Simulation summary

CoNi2, (001) film, about 10 Å thick, with Si for the outermost Ni; DFT-PBEsol; calculated band gap 0.00 eV
Ba2Ta2O7 (C2/m, No. 12), (110) slab, 12.4-Å-thick slab; DFT-HSE06; calculated band gap 5.40 eV
Ta4WC5, thin film exposing the (100) face, approx. thickness: 14 Å, orientation: {211} (parent cubic basis), substitution: Hf for outermost Ta; DFT-HSE06; calculated band gap 0.00 eV
CdHg4Se2Te3 (I-4m2, No. 119), (100) slab, 4.5-Å-thick slab; AM05; calculated band gap 1.54 eV
Ag2Au6InSb (C2, No. 5); DFT-HSE06; calculated band gap 0.00 eV
SnSSe (F-43m, No. 216), (110) slab, 9.4-Å-thick slab; DFT (LDA); calculated band gap 0.36 eV; vs experimental value: SnSSe (alloy, P-3m1): band gap 1.59 eV (nanostructure, diffuse reflectance)
Y2PbTe4 (C2/m), (001) surface, 6.8 Å film; DFT-HSE06; calculated band gap 0.71 eV
ordered Ba0.5Sr0.5S6 (C2, No. 5); TPSS; calculated band gap 1.67 eV
Ca2CrSbO6 (P21/c), (010) surface, 11.0 Å film; DFT-HSE06; calculated band gap 1.80 eV
AgZn2AlSe4 (Fmm2, No. 42); DD-RSH-CAM; calculated band gap 2.58 eV
NiAu5In4 (C2/m), (010) surface, 8.0 Å film; DFT-r2SCAN; calculated band gap 0.00 eV
VRuIrGa (F-43m, No. 216), (110) slab, 4.2-Å-thick slab; BEEF-vdW; calculated band gap 0.00 eV
Ca4Au5In (P4/mmm, No. 123), (110) slab, 5.0-Å-thick slab; r²SCAN+SOC; calculated band gap 0.00 eV
ordered Cs0.5K0.5C (Pnma, No. 62), (010) slab, 8.8-Å-thick slab; DFT-HSE06; calculated band gap 3.34 eV
BaFeP (P4/nmm, No. 129), (100) slab, 5.7-Å-thick slab; DFT-r2SCAN; calculated band gap 0.00 eV
WAg (Cmme, No. 67); DFT-r2SCAN; calculated band gap 0.00 eV
SrAsH (P21/m, No. 11), (110) slab, 15.8-Å-thick slab; HISS; calculated band gap 1.71 eV
α-magnesium sesquicarbide, (100) slab, 10.5-Å-thick slab; HSE12s; calculated band gap 1.95 eV
orthorhombic bismuth trifluoride, (100) slab, 9.8-Å-thick slab; DFT-r2SCAN; calculated band gap 4.97 eV
SrMgAg, thin film exposing the (100) face, thickness ≈ 8 Å, indices referred to the ordered cell, Cu substituted for the outermost Ag; MGGAC; calculated band gap 0.00 eV
CaZrV2O8 (I-4m2); DFT-HSE06; calculated band gap 4.07 eV
Pt3Sb2 (Ibam); HSE03; calculated band gap 0.00 eV
PtGaSi, (101) film, about 10 Å thick (on the ordered crystal's own axes), with Sn for the outermost Ga; DFT-HSE06; calculated band gap 0.00 eV
Ba2HoNbO6 (Fm-3m), (110) surface, 11.9 Å film; DFT-HSE06; calculated band gap 3.59 eV